When the (100) surface plane of Ga$_{2}$BAsSb$_{2}$ (Imm2, No. 44) (7.9 Å thick film) is calculated with PBEsol, the EA is 4.39 eV. We ran rev-vdW-DF2 on CdTeMoO6 (P-421m) and found that its volume per atom is 14.1 Å3/atom. In experiments on CdTeMoO6 (P-421m), the volume is 14.07 Å³/atom (293 K, diffraction). We ran PBE on Zn$_{2}$Al$_{3}$CrS$_{8}$ (R-3m, No. 166) and found that its directionally averaged hole effective mass (harmonic mean) is 1.342 m₀, its G$_{VRH}$ is 45.31 GPa, its VRH Young's modulus is 115.6 GPa, its largest normal-mode wavenumber at the simulation cell's Brillouin-zone center is 423.6 cm-1, its largest on-site spin moment is 2.641 μ_B and its energy of mixing ΔE$_{mix}$ (reference states: ZnCr$_{2}$S$_{4}$ and ZnAl$_{2}$S$_{4}$, both in space group I41/amd) is -2.914 meV atom⁻¹. When the (11-20) surface plane of MgZnO$_{2}$ (R3m, No. 160) (6.5 Å thick film) is calculated with HSE06, the EA is 3.00 eV. When the (110) surface of NbTe4 (P4/mcc) (18.7 Å film) is calculated with PBEsol, the work function is 4.02 eV. When the (11-20) surface plane of W$_{2}$CSi (P-6m2, No. 187) (10.4 Å thick film) is calculated with PBEsol, the electronic density of states near the Fermi level (within about 0.2 eV) is 0.461 states/eV per atom. When substitutional vanadium on the W site in W$_{2}$MoSi$_{6}$ (C222, No. 21) (on 1 of 8 sublattice sites) is calculated with PBEsol, the cell parameter a is 4.584 Å, the cell length b is 7.947 Å, the cell length c is 6.552 Å, the average bond length at the dopant site (10 nearest neighbors) is 2.576 Å and the change in average atomic volume is -0.529 %. When a neutral Cd interstitial in Cd3SSeTe (P3m1) (24-atom cell) is calculated with PBE (remark: doubtful), the net magnetic moment of the simulation cell (spin only) is 0.175 μ_B and the largest on-site spin moment is 0.038 μ_B.